Calculated properties

- Hf2Zr2Al3 (P6/mmm, no. 191): r²SCAN volume 19 Å³/atom
- Zr2Rh4Ga3 (C2/m, no. 12): r²SCAN volume 16 Å³/atom
- Sc2Mn4Co3C3 (C2/c): r²SCAN volume 11 Å³/atom
- Sr6CuZn (Amm2): r²SCAN volume 46 Å³/atom
- C9H13NOS2 (P21/m): r²SCAN+rVV10 volume 9 Å³/atom
- Ni4Rh3 (C2/m, no. 12): r²SCAN volume 12 Å³/atom
- Sr4CaAg2 (P21/m, no. 11): r²SCAN volume 39 Å³/atom
- LuYCr2O8 (F222, no. 22): r²SCAN+U volume 13 Å³/atom
- Rh4CuGe2 (R-3m, no. 166): r²SCAN volume 14 Å³/atom
- behierite (TaBO4): r²SCAN volume 9 Å³/atom; vs observed: volume = 8.82 Å³/atom (diffraction)
- KNaCoBr4 (P21/m, no. 11): r²SCAN+U+rVV10 volume 30 Å³/atom
- CaRhAl (Pnma, no. 62): r²SCAN volume 19 Å³/atom
- La12Co5Ir (C2/m, no. 12): r²SCAN+rVV10 volume 30 Å³/atom
- Sb5Se5S2 (C2/m): r²SCAN+rVV10 volume 27 Å³/atom
- V4Mn2Al3C3 (C2/c, no. 15): r²SCAN volume 12 Å³/atom
- BiMn2InO6 (R3, no. 146): r²SCAN+U volume 12 Å³/atom
- Ca6PdIn3 (P21/m, no. 11): r²SCAN volume 29 Å³/atom
- NbNiRuIr (Pmmm, no. 47): r²SCAN volume 14 Å³/atom
- C11H11ClN2O (P21, no. 4): r²SCAN+rVV10 volume 10 Å³/atom
- NaLi2Cu2O4 (C2/m): r²SCAN volume 10 Å³/atom
- TaRhB (Cmcm, no. 63): r²SCAN volume 12 Å³/atom
- Ti2V11 (R-3m): r²SCAN volume 14 Å³/atom
- Zr2RuPt3Si4 (P-4m2): r²SCAN volume 16 Å³/atom
- PrPdSi (P21/c, no. 14): r²SCAN volume 21 Å³/atom
- MgCuSi (P4/nmm, no. 129): r²SCAN volume 16 Å³/atom
- Y6Si2SbSe3 (C2/m, no. 12): r²SCAN+rVV10 volume 25 Å³/atom
- Ba2CmTaO6 (R-3, no. 148): r²SCAN volume 16 Å³/atom
- V5NiRu6 (Immm, no. 71): r²SCAN volume 13 Å³/atom
- Sr2Ga3Al4Si (P-4m2): r²SCAN volume 21 Å³/atom
- TlPbRuCl6 (P-31c, no. 163): r²SCAN+rVV10 volume 29 Å³/atom
- Cs2CdU3S8 (R3m, no. 160): r²SCAN+rVV10 volume 34 Å³/atom
- LaPdPt4 (P-6m2, no. 187): r²SCAN volume 19 Å³/atom